PET-OMAD-S+D3(BJ) (machine-learned potential) gives BaCa₂F₆ (P-3m1, no. 164) (biaxial ε∥ = +0.8%, (0001) plane) a volume of 15 Å³/atom.

DFT-PBE gives GaAl₂NP₂ (P3m1, no. 156) a volume of 17 Å³/atom.

DFT-PBEsol predicts that elpasolite-type Cs₂KAgF₆ has a volume of 19 Å³/atom. When it is measured, the volume is 19.31 Å³/atom (diffraction).

CHGNet 0.3.0 (machine-learned potential) predicts that TlGeI₃ (R3m, no. 160) (+0.8% strain applied along the [0001] axis) has a volume of 57 Å³/atom.

DFT-PBE predicts that B2 YAu has a volume of 23 Å³/atom. Measurements on it find a volume of 22.54 Å³/atom (diffraction).

optB88-vdW gives Zr₂TiSe₆ (P-3m1, no. 164) a volume of 25 Å³/atom.

DFT-PBEsol gives TiAu2 (I4/mmm) a volume of 16 Å³/atom. In experiments on TiAu2 (I4/mmm), the volume is 16.74 Å³/atom (diffraction).

SevenNet-l3i5 (machine-learned potential) predicts that CdHgZn₂S₄ (P3m1, no. 156) (P3m1 site ordering, fraction of unlike pairs = 30%) has a volume of 23 Å³/atom.

AM05 gives AgAl (R-3m, no. 166) a volume of 16 Å³/atom.

MACE-MPA-0 (machine-learned potential) predicts that Hf2Ti2N3 (R3m) has a volume of 12 Å³/atom.

DFT-PBEsol gives TiNbGeSi₃ (C2, no. 5) (-1% strain applied along the [100] axis) a volume of 14 Å³/atom.

PET-OMat-S (machine-learned potential) predicts that Al₅C₃N (P6₃mc, no. 186) has a volume of 12 Å³/atom. In experiments on it, the volume is 11.22 Å³/atom (diffraction).

DFT-r2SCAN gives HfZrO4 (Pban) a volume of 11 Å³/atom.

optB88-vdW predicts that LiIn (R-3m, no. 166) has a volume of 22 Å³/atom. In the lab, LiIn (Fd-3m) shows a volume of 19.53 Å³/atom (diffraction).

GFN1-xTB (tight binding) predicts that GaAs has a volume of 24 Å³/atom. When GaAs (F-43m) is measured, the volume is 22.59 Å³/atom (diffraction).

PET-MAD-S 1.6 (machine-learned potential) gives RuGe₂ (Cmce, no. 64) (biaxial ε∥ = -2%, (001) plane) a volume of 16 Å³/atom.

AM05 gives Bi₂RuFeO₆ (C2/m, no. 12) (external pressure of 4.5 GPa) (remark: doubtful) a volume of 12 Å³/atom.

revPBE+D3(BJ) gives AgIn (P4/mmm, no. 123) (biaxial ε∥ = +1.2%, (001) plane) a volume of 20 Å³/atom.

revPBE+D3(BJ) gives anti-CdCl2-type Cs₂O (biaxial ε∥ = -0.75%, (0001) plane) a volume of 34 Å³/atom. In experiments on unstrained Cs2O (R-3m), the volume is 33.10 Å³/atom (diffraction).

DFT-PBEsol gives Ta (Im-3m, no. 229) (biaxial ε∥ = -2%, (001) plane) a volume of 17 Å³/atom. In the lab, unstrained Ta (Im-3m) shows a volume of 18.06 Å³/atom (diffraction).

PET-OMAD-S (machine-learned potential) predicts that AlGa₃N₄ (P3m1, no. 156) (-1.5% strain applied along the [11-20] axis) has a volume of 11 Å³/atom.

DFT-PBEsol predicts that TiAlO₃ (P6₃/mmc, no. 194) has a volume of 10 Å³/atom.

MACE-MPA-0 (machine-learned potential) predicts that Mg₂HgS₂Se (P3m1, no. 156) has a volume of 26 Å³/atom.

revPBE predicts that PbZnS₂ (P3m1, no. 156) has a volume of 29 Å³/atom.

CHGNet 0.3.0 (machine-learned potential) predicts that CdZnTe₂ (P3m1, no. 156) (biaxial ε∥ = -0.75%, (0001) plane) has a volume of 32 Å³/atom.

MS2 predicts that TiWAl₂ (Cmmm, no. 65) has a volume of 15 Å³/atom.

rev-vdW-DF2 predicts that Ge4SSe3 (Pm) (-1% uniaxial strain along [100]) has a volume of 23 Å³/atom.

DFT-PBEsol predicts that LaYAl₂O₆ (I-42m, no. 121) (biaxial ε∥ = +2.4%, (001) plane) has a volume of 11 Å³/atom.

SevenNet-0 (machine-learned potential) predicts that CaNi4O8 (R-3m) has a volume of 12 Å³/atom.

SevenNet-0 (machine-learned potential) gives CsRbPbCl₆ (F-43m, no. 216) a volume of 34 Å³/atom.

rev-vdW-DF2 predicts that Se (Pbam, no. 55) has a volume of 23 Å³/atom. Experimentally, Se (P21/c) has a volume of 30.28 Å³/atom (diffraction).

DFT (LDA) predicts that SiSe₂ (P4₂/mnm, no. 136) has a volume of 20 Å³/atom. Experiment gives SiSe2 (Ibam) a volume of 28.28 Å³/atom (diffraction).